Calculated properties

Crystal  Space group  Case  Theory  Remark  top zone-centre optical mode [1/cm]  measured
HfCrC2  R-3m, #166  -  SevenNet-0 (machine-learned potential)  without LO-TO splitting  704  -
Hf3Ge3N8  P-6  -  PET-OMAD-S+D3(BJ) (machine-learned potential)  without LO-TO splitting  879  -
HgLu2O4  I4/mmm  -  MACE-MPA-0 (machine-learned potential)  without LO-TO splitting  698  -
PbNbSr2O6  P4/mmm, #123  -  MACE-MPA-0 (machine-learned potential)  without LO-TO splitting  620  -
rock-salt YAs  -  -2.25% uniaxial deformation along [001]  PBE  without LO-TO splitting  206  -
ZrGeO4  P-4m2  -  rigid-ion Morse (force field)  without LO-TO splitting  1000  ZrGeO4 (I41/a): highest zone-centre phonon 802 cm⁻¹ (powder, Raman spectroscopy)
B1 GdN  -  ε_biax = -0.5% in the (110) plane  PET-OMat-S (machine-learned potential)  without LO-TO splitting  102  -
TiN  -  +0.5% uniaxial deformation along [110]  GFN1-xTB (tight binding)  without LO-TO splitting  293  -
AlSb  -  -  PET-MAD-S 1.6 (machine-learned potential)  without LO-TO splitting  305  highest zone-centre phonon 319 cm⁻¹ (infrared reststrahlen reflectivity)
VCo2Si  Fm-3m, #225  -  PBE  without LO-TO splitting  310  -
wurtzite InN  P63mc  -  PBEsol  without LO-TO splitting  560  InN (F-43m): highest zone-centre phonon 457 cm⁻¹ (film, Raman scattering)
MnSe  P63/mmc, #194  -0.5% uniaxial deformation along [0001]  PBEsol  without LO-TO splitting  194  -
BiSb5Te6  P3m1  -  PET-OMAD-S+D3(BJ) (machine-learned potential)  without LO-TO splitting  171  -
2H-SiC  -  ε_biax = -1% in the (11-20) plane  PBEsol  without LO-TO splitting  847  unstrained SiC (3-layer polytype, F-43m): highest zone-centre phonon 795 cm⁻¹ (Raman)
CuAgN  P-6m2, #187  -  SevenNet-l3i5 (machine-learned potential)  without LO-TO splitting  370  -
PbHfSr2O6  Pmm2, #25  -  MACE-MPA-0 (machine-learned potential)  without LO-TO splitting  695  -
cubic antiperovskite Ca3NBi  -  -  PET-OMat-S (machine-learned potential)  without LO-TO splitting  286  -
VMgBaO4  I4mm, #107  -  CHGNet 0.3.0 (machine-learned potential)  without LO-TO splitting  557  -
GaInSSe  R3m, #160  -1.5% uniaxial deformation along [11-20]  PBE+D3(BJ)  without LO-TO splitting  296  -
SiZrTa2O8  P-4m2, #115  -  MACE-MPA-0 (machine-learned potential)  without LO-TO splitting  656  -
PaC  Fm-3m  -  r²SCAN  without LO-TO splitting  363  -
BSb  F-43m, #216  -  revPBE  without LO-TO splitting  578  -
α-quartz SiO2  -  +3% uniaxial deformation along [1-100]  PBE  without LO-TO splitting  1132  unstrained SiO2 (P3221): highest zone-centre phonon 1157 cm⁻¹ (1.5 K, infrared reflectivity fit)
TaSi2CGe2  P3m1, #156  -  PET-OMAD-S (machine-learned potential)  without LO-TO splitting  772  -
In2PSb  P-4m2  on the lattice of In2PAs  LDA  without LO-TO splitting  336  -
ZnCd3S3Se  R3m, #160  ε_biax = +1.6% in the (10-10) plane  Stillinger-Weber (force field)  without LO-TO splitting  405  -
L12 Pd3Au  Pm-3m  +2% biaxial strain in the (110) plane  EAM (force field)  without LO-TO splitting  190  -
CdGeNSb  P3m1  -  PET-OMat-S (machine-learned potential)  without LO-TO splitting  616  -
AgNiCu2  F-43m, #216  -  LDA  without LO-TO splitting  244  -
CaF2  Fm-3m, #225  -  PBEsol  without LO-TO splitting  320  highest zone-centre phonon 320 cm⁻¹ (fluorite, Raman spectroscopy)
Cu4BN2Cl  P4/mmm, #123  -  PBEsol  without LO-TO splitting  1337  -
TiZrBa2O6  Amm2, #38  biaxially strained by +2% in the (100) plane, cell otherwise fixed  rigid-ion Morse (force field)  without LO-TO splitting  762  -